DFT results

HSE06 gives SnMgS₃ (#15) a calculated band-gap energy of 2.10 eV.

PBEsol predicts that SnAg₅ (#155) has a volume of 17.6 Å³/atom.

PBEsol+DMFT gives FeV₄Se₄ (#87) a maximum long-time d-shell magnetic moment in the paramagnetic phase of 1.777 Bohr magnetons and a highest instantaneous on-site magnetic moment of the d electrons of 2.229 Bohr magnetons.

MACE-MPA-0 (machine-learned potential) predicts that NiPt₂Ta (#139) has an arithmetic mean of the Voigt and Reuss shear moduli of 110.8 GPa, a Young's modulus (Voigt–Reuss–Hill average) of 293.1 GPa, an energy difference ΔE with respect to the Pmmn phase of 11.85 meV atom⁻¹, a VRH Poisson's ratio of 0.322, a polycrystalline longitudinal elastic wave velocity vl of 4.899 km/s and a speed of sound (shear waves, polycrystal) of 2.508 km/s.

PBEsol gives Sn₂PdBa (#63) a θD from the mean sound velocity of 213.0 K.

WC gives Mg₂BaAs₂O₈ (#148) a calculated band-gap energy of 3.89 eV.

rev-vdW-DF2 gives 2H-NbS2 (P63/mmc) (remark: doubtful: a label or description may not fit the structure that was computed) a volume of 19.4 Å³/atom.

HSE06+BSE gives SnGe₃Se₃Te (#38) a median of the optical transition energies of 1.724 eV.

r2SCAN+rVV10 gives SnSiC₂ (#160) a near-Fermi-level density of states (DOS, window half-width ≈ 0.2 eV) of 0.072 states/eV per atom.

PBEsol gives AlGaSc₃Sb₅ (#44) a directionally averaged hole effective mass (harmonic mean) of 0.651 mₑ.

HSE12s predicts that AgEu (#62) has a calculated band-gap energy of 0.00 eV.

PBEsol gives Cu7Au (P-6m2) an enthalpy of formation of 0.01 eV per atom.

PBEsol gives Cu₂Ag₅ (#139) (remark: without LO-TO splitting) a highest-frequency Γ mode without LO–TO splitting of 218 cm^-1.

r2SCAN+rVV10 predicts that SbGa₅N₅As (#156) has a volume of 13.5 Å³/atom.

r2SCAN+D3(BJ) predicts that C₁₀H₁₂P₂O₄ (#2) has a CBM effective mass of 1.54 mₑ.

PBEsol predicts that ZnTiSc₂N (#123) (-3% uniaxial deformation along [001]) has a volume of 15.1 Å³/atom.

PBEsol gives Lu₂CN₂O₂ (#194) (constrained to the In₂CN₂O₂ lattice) a directionally averaged hole effective mass (harmonic mean) of 2.067 mₑ, an arithmetic mean of the Voigt and Reuss shear moduli of 25.59 GPa, a Young's modulus (Voigt–Reuss–Hill average) of 72.95 GPa, a stiffness matrix element C11 of 232.7 GPa and a stiffness matrix element C12 of 128.9 GPa.

r2SCAN gives CoAl5 (P-62m) a near-Fermi-level density of states (DOS, window half-width ≈ 0.2 eV) of 0.651 states/eV per atom.

PBEsol+DMFT gives Re5Fe (Cmmm) (on the lattice of Mn5Fe) (remark: doubtful: a control may not isolate what it is meant to, or may not be quite as described) a maximum long-time d-shell magnetic moment in the paramagnetic phase of 0.467 Bohr magnetons.

SevenNet-0 (machine-learned potential) predicts that Pb₂Sr₃Ba₃SiGe₃ (#5) has an arithmetic mean of the Voigt and Reuss shear moduli of 12.25 GPa, a Young's modulus (Voigt–Reuss–Hill average) of 32.25 GPa, a VRH Poisson's ratio of 0.316, a polycrystalline longitudinal elastic wave velocity vl of 2.930 km/s, a speed of sound (shear waves, polycrystal) of 1.520 km/s and a θD from the mean sound velocity of 155.1 K.

MACE-MPA-0 (machine-learned potential) gives FeS₂ (#58) (constrained to the FeSe₂ lattice) (remark: without LO-TO splitting) a highest-frequency Γ mode without LO–TO splitting of 249 cm^-1. Experimentally, unstrained FeS2 (pyrite, cubic, Pa-3) has a highest zone-centre phonon of 430 cm⁻¹ (single crystal, 300 K, micro-Raman).

r2SCAN+rVV10 gives Mo5Co (C2/m) a near-Fermi-level density of states (DOS, window half-width ≈ 0.2 eV) of 0.834 states/eV per atom.

r2SCAN gives CoRh₂MgC (#123) a stiffness matrix element C13 of 116.0 GPa, a stiffness matrix element C33 of 294.7 GPa, a stiffness matrix element C44 of 83.76 GPa, a maximum atom-resolved spin moment of 1.169 Bohr magnetons, a VRH Poisson's ratio of 0.281 and a polycrystalline longitudinal elastic wave velocity vl of 6.419 km/s.

r2SCAN predicts that AlCuTa (#74) has a volume of 14.3 Å³/atom.

rMGGAC gives C24H10F24N10Rh2 (P-1) a calculated band-gap energy of 3.12 eV.

LMBJ gives Li2MoTe4 (I-42m) (remark: doubtful: the gap is so narrow that the bands may be inverted) a directionally averaged hole effective mass (harmonic mean) of 0.746 mₑ.

BLYP predicts that In₃NiMn₂ (#123) (remark: doubtful: it includes the strain energy of another functional's geometry) has an enthalpy of formation of 0.26 eV per atom.

PET-OMat-S (machine-learned potential) predicts that CuPd₃Pt₂ (#123) (+0.8% uniaxial deformation along [100]) has a volume of 14.8 Å³/atom.

LDA predicts that NiCo₃ (#59) has a magnetization M of 1.33 μB per atom.

PET-OMat-S (machine-learned potential) gives Ba2PbAl (R3m) (remark: without LO-TO splitting) a highest-frequency Γ mode without LO–TO splitting of 230 cm^-1.

PBEsol gives Sn₂GaAu₂ (#36) (remark: without LO-TO splitting) a highest-frequency Γ mode without LO–TO splitting of 201 cm^-1.

HISS gives NiCoRu₆Mo₄ (#8) (+1.5% uniaxial deformation along [001], cell otherwise fixed) a near-Fermi-level density of states (DOS, window half-width ≈ 0.4 eV) of 0.696 states/eV per atom.